Calculations on TiWAl6 (P4/mmm) with PET-OMAD-S (machine-learned potential) yield an energy of formation of -0.28 eV per atom.
Calculations on titanium orthosilicate (TiSiO4) (#3) ((001)-plane biaxial strain: +2.4%) with MACE-MPA-0 (machine-learned potential) yield a volume of 16.8 Å³ per atom.
Calculations on Mn2AlSb (#4) (-1% [001] uniaxial strain) with MACE-MPA-0 (machine-learned potential) yield a volume of 15.1 Å³ per atom.
With PET-MAD-S 1.6 (machine-learned potential), we obtain for a two-dimensional crystal of BiSb3Se2Te4 (uniaxial ε = +1% along the shortest lattice translation) an energy relative to the unstrained cell of 0.494 meV/atom and a uniaxial stress, positive in tension of 0.508 N/m.
With MACE-MPA-0 (machine-learned potential), we obtain for Ga2Al3AsSb4 (Imm2) an energy of formation of -0.20 eV per atom.
Calculations on Al3NP2 (I-4m2) with DFT-PBE yield a bulk modulus of 104 GPa.
Calculations on PtCdGa4Bi4 (#21) (at 4.5 GPa) with DFT-PBE yield a density of states within about 0.2 eV of the Fermi level of 0.446 states/eV per atom.
With DFT-PBEsol, we obtain for Mn2CoCuGe2 (P-6m2) a density of 8.578 g/cm³, a mean distance to the nearest neighbour of 2.403 Å, a lattice constant a of 4.045 Å, a lattice constant c of 5.160 Å and a mean distance from the Cu site to its 11 nearest neighbours of 2.567 Å.
Measurements on Mn3Ge (P63/mmc) find an ordered moment of 2.4 μB (D0_19, for Mn, 77 K, composition Mn3.4Ge). With DFT-r2SCAN, we obtain for Mn3Ge (#194) a density of states within about 0.2 eV of the Fermi level of 0.738 states/eV per atom, a spin polarisation near the Fermi level of -31.32 % and a largest spin moment on one atom of 3.536 μB.
With DFT-r2SCAN, we obtain for La2ScAlO6 (C2/m) (on the lattice of La2LuAlO6) a hole mass (harmonic mean over directions) of 1.445 m_e.
With rev-vdW-DF2, we obtain for W2TaSnS8 (#187) a volume of 19.3 Å³ per atom.
Calculations on Sc4InAlN6 (C2/m) (-1% uniaxial strain along [001]) with DFT-r2SCAN yield a static permittivity of 42.4.
Calculations on B1 indium nitride with DFT-PBEsol (remark: doubtful) yield a density of states within about 0.2 eV of the Fermi level of 0.016 states/eV per atom.
Measurements on InP (P63mc) find a hole mass of 0.81 m_e (nanostructure, along c, magneto-photoluminescence up to 29 T). With PBE+rVV10L, we obtain for wurtzite InP (P63mc) (-3% biaxial strain in the (11-20) plane) a hole mass (harmonic mean over directions) of 0.157 m_e, an energy relative to the unstrained cell of 17.16 meV/atom and a mean in-plane stress, positive in tension of -3.461 GPa.
Calculations on Ga5PAsSb3 (R3m) with PET-OMat-S (machine-learned potential) yield an elastic constant C44 of 27.75 GPa.
With DFT-PBE, we obtain for Sr2HfZrO6 (#87) ((001)-plane biaxial strain: -0.8%) a calculated smallest direct gap of 4.048 eV.